HSE06@PBE run on orthorhombic GeZrO4 (010) [Cmmm], slab thickness = 6.7 Å finished: electron affinity = 5.1 eV
DFT (PBEsol) run on fluorite-type strontium fluoride (110), slab thickness = 6.0 Å finished: electron affinity = 0.9 eV
r2SCAN+D3(BJ) run on monoclinic In4Se3S [Cm], 2D sheet, 2 layers thick (remark: doubtful) finished: electron affinity = 4.4 eV
r2SCAN meta-GGA run on zinc-blende ZnS [F-43m], (110) surface, 15.4 Å film finished: electron affinity = 3.5 eV; vs lab value: electron affinity 3.8 eV ((110) face, photoemission ionisation energy minus band gap)
BLYP+D3(BJ) run on monoclinic CuTe2Br (010) [P21/c], slab thickness = 9.6 Å finished: electron affinity = 4.9 eV
HSE06@PBE run on hexagonal K3P (potassium phosphide) [P63/mmc], (0001) face, slab thickness = 10.1 Å finished: electron affinity = 1.7 eV
DFT (PBE) run on antifluorite Li2S [Fm-3m], (110) surface, 10.1 Å film finished: electron affinity = 2.0 eV
MS2 run on zinc-blende aluminum arsenide (110) [F-43m], slab thickness = 18.2 Å finished: electron affinity = 4.3 eV; vs lab value: AlAs (F-43m): electron affinity 3.5 eV (300 K)
DFT-LDA run on Ga2Te3 [Cc], (010) surface, 14.2 Å film finished: electron affinity = 4.6 eV
PBE+D3(BJ) run on rhombohedral BiSbSeTe2 [R3m], 2D sheet, 1 layer thick (remark: doubtful) finished: electron affinity = 4.7 eV
DFT-LDA run on SnGe [F-43m], (110) surface, 6.5 Å film, hydrogen-capped finished: electron affinity = 3.3 eV
DFT-LDA run on rutile SnO2 [P42/mnm], (001) surface, 8.0 Å film finished: electron affinity = 6.2 eV; vs lab value: SnO2 (P42/mnm): electron affinity 4.8 eV
DFT (PBE) run on BeZnSe2 [P3m1], (11-20) surface, 7.7 Å film finished: electron affinity = 3.3 eV
HSE06@PBE run on trigonal GeSi5 (11-20) [P3m1], H-terminated 7.8 Å slab finished: electron affinity = 3.2 eV
DFT (PBEsol) run on orthorhombic K2PdO2 (potassium palladium oxide) [Immm], (010) face, slab thickness = 7.9 Å finished: electron affinity = 2.2 eV
DFT (PBEsol) run on rhombohedral In3GaN4 (indium gallium nitride) [R3m], (11-20) face, slab thickness = 5.2 Å finished: electron affinity = 4.6 eV
DFT (PBEsol) run on GaAlAs2 [Cm], (010) surface, 4.0 Å film finished: electron affinity = 3.8 eV
r2SCAN meta-GGA run on AgAsO2 [C2], (001) surface, 12.6 Å film finished: electron affinity = 2.7 eV
HSE06@PBE run on zinc-blende magnesium oxide (110), slab thickness = 8.2 Å finished: electron affinity = 2.5 eV; vs lab value: MgO (Fm-3m): electron affinity 0.85 eV
PBE+D3(BJ) run on monoclinic CsGeBr2Cl (010) [Cm], slab thickness = 12.0 Å finished: electron affinity = 3.6 eV
DFT (PBE) run on orthorhombic Ag3PS4 (silver thiophosphate) [Pmn21], (100) face, slab thickness = 11.3 Å finished: electron affinity = 3.9 eV
DFT (PBEsol) run on rhombohedral In2Ga2AlAs5 (indium gallium aluminum arsenide) [R3m], (11-20) face, slab thickness = 8.2 Å finished: electron affinity = 4.0 eV
MS2 run on tetragonal ZrTiO4 (zirconium titanate) [I-4m2], (100) face, slab thickness = 5.9 Å finished: electron affinity = 3.9 eV
HSE06 hybrid DFT run on GeS (germanium monosulfide), 2D sheet finished: electron affinity = 3.1 eV